Computed values

compound	space group	system	method	remark	result	lab value
HfMoAs	P-62m	-	DFT-r2SCAN	-	E_form -0.75 eV per atom	-
BaSrGe2N4	I-4	-	DFT-PBEsol	-	Debye temperature (elastic) 397.2 K	-
NaCd4P3(11-20) surface	R-3m	4.3 Å slab	DFT-r2SCAN	-	nearest-neighbor distance averaged over all atoms 2.564 Å; slab thickness d between the centres of the outermost atoms 4.980 Å; minimum distance between any two atoms 2.468 Å	-
Ba2Au3Si	Pmm2	neutral missing Au atom (next to 2 Si), supercell of 24 atoms	DFT-r2SCAN	-	maximum change in position of a host atom 0.118 Å	-
Ti2VGe6	C222	-	PET-OMat-S (machine-learned potential)	-	volume per atom 15.7 A^3/atom	-
K2CdGeSe4(100) surface	I-42m	4.0 Å slab	DFT-HSE06	-	conduction band minimum below the vacuum level 3.10 eV	-
YAlO3	Pnma	In substituting for Al, 25% In	HSE12	-	calculated widest DOS gap near the Fermi level EF 7.239 eV; calculated HOMO-LUMO energy gap ΔEHL 7.239 eV	-
MgAu4Zn2Al(10-10) surface	R-3m	5.2 Å slab	PBEsol+D3(BJ)	doubtful	electronic density of states near the Fermi level (within about 0.2 eV) 0.275 states/eV per atom	-
Na3LiI4	Cmmm	Zn on the Na site (site 2 of 2), 1 out of 12	DFT (LDA)	doubtful	net magnetic moment of the simulation cell (spin only) 0.330 Bohr magnetons; largest on-site spin moment 0.164 Bohr magnetons	-
VPdTe4	Cm	2D slab, 2 ML	r2SCAN+D3(BJ)	doubtful	E_vac − EF 4.73 eV	-
MnPtF6(10-10) surface	R-3	7.6 Å slab	DFT-r2SCAN	not the ground state	largest on-site spin moment 4.142 Bohr magnetons	-
Zr6RhSb2	P31m	Pb substituting for Sb, 1 in 6	DFT-PBEsol	-	electronic density of states near the Fermi level (within about 0.4 eV) 0.872 states/eV per atom	-
Ni3Ge2(10-11) surface	R-3m	8.3 Å slab	DFT-HSE06	-	E_vac − EF 4.65 eV	-
SnSi4	I-4m2	neutral antisite Si on the Sn sublattice, supercell of 30 atoms	DFT-r2SCAN	-	average outward displacement of the defect's nearest neighbors -0.178 Å; maximum change in position of a host atom 0.194 Å	-
Hg2NbF6	P-31m	-	DFT-PBEsol	-	E_form -2.34 eV per atom	-
La3Ru	Pnma	Fe substituting for Ru, 1 in 8	DFT-r2SCAN	-	a 7.226 Å; lattice parameter b 10.03 Å; lattice parameter c 6.844 Å; avg. dopant–NN distance (6 neighbors) 2.895 Å; per-atom volume change ΔV/V0 -0.566 %	-
GaAl3BAs5	Imm2	(010) surface, 7.7 Å film	DFT-HSE06	-	conduction band minimum below the vacuum level 4.23 eV	-
TaW3Se7Te	P3m1	neutral W vacancy (site 3 of 3), 48-atom cell, from the pure elements	DFT-r2SCAN	doubtful: it includes the strain energy of another functional's geometry	E_f 4.88 eV	-
Ta2Nb3Ru(010) surface	Cmmm	20.4 Å slab	DFT-PBEsol	-	surface energy 2.58 J m-2	-
RuCu2O5	C2/m	-	OFR2	-	electronic density of states near the Fermi level (within about 0.4 eV) 0.567 states/eV per atom	-
Ti3Al7(110) surface	C2/m	11.2 Å slab	DFT-HSE06	doubtful: it includes the strain energy of another functional's geometry	surface energy 1.84 J m-2	-
SrRuAgP	P4/nmm	-	r2SCAN-L	-	electronic density of states near the Fermi level (within about 0.4 eV) 0.400 states/eV per atom	-
Ti6In2N(10-10) surface	P-3m1	20.4 Å slab	DFT (LDA)	-	calculated energy band gap 0.00 eV	-
UV2	Fd-3m	neutral missing vanadium atom, V-rich limit, 24-atom supercell	DFT-r2SCAN	-	E_f -0.53 eV	-
ZrTi2N3	P-3m1	Mn on the Ti site (site 1 of 2), Mn doping level: 8.33%	DFT-HSE06	-	net magnetic moment of the simulation cell (spin only) 3.775 Bohr magnetons; largest on-site spin moment 3.940 Bohr magnetons	-
Tl2Hg3Se4	C2/c	-	optB88-vdW	-	calculated widest DOS gap near the Fermi level EF 1.315 eV; calculated HOMO-LUMO energy gap ΔEHL 1.315 eV	optical gap 1.57 eV (at an unstated temperature)
Cs2WOCl5	I4mm	-	DFT-r2SCAN	-	volume per atom 29.8 A^3/atom	-
NbPdGe	Pnma	-	PET-OMat-S (machine-learned potential)	-	Debye temperature (elastic) 361.2 K	-
In2AsBi	I-42d	Cd on the In site, 1 out of 16	DFT-HSE06	doubtful	net magnetic moment of the simulation cell (spin only) 1 Bohr magnetons	-
zinc metatitanate	P-1	-	DFT-HSE06	-	a 5.483 Å; lattice parameter b 5.483 Å; lattice parameter c 5.783 Å	-
Ca5NbN4F2	Amm2	neutral native Ca interstitial, supercell of 36 atoms	DFT-r2SCAN	-	electronic density of states near the Fermi level (within about 0.4 eV) 0.116 states/eV per atom	-
InGaSSe(100) surface	Pmn21	3.9 Å slab	HLE16	-	conduction band minimum below the vacuum level 5.38 eV	-